formula & space group & case & experiment & functional & theoretical widest gap in the density of states around E$_F$ [eV] & theoretical E$_{LUMO}$ − E$_{HOMO}$ [eV] \\
\hline
ordered Cd$_{0.5}$Zn$_{0.5}$S$_{0.5}$Se$_{0.5}$ & P3m1, trigonal & - & Cd0.5Zn0.5S0.5Se0.5 (wurtzite, P63mc): band gap = 2.45 eV (film, 300 K, optical transmission) & DFT (r2SCAN) & 1.166 & 1.166 \\
BeZnO2 & P3m1 & Li substituting for Be, 1 in 9 & - & DFT (PBE) & 2.350 & 0.000 \\
ordered Si$_{0.625}$Ge$_{0.375}$ & P1, triclinic & - & - & vdW-DF-cx & 0.259 & 0.259 \\
B$_6$P & R-3m, rhombohedral & C-on-P substitution (C$_{P}$), on 1 of 4 sublattice sites & undoped B6P (R-3m): band gap = 3.3 eV (300 K, indirect) & HSE06+D3(BJ) & 3.213 & 0.000 \\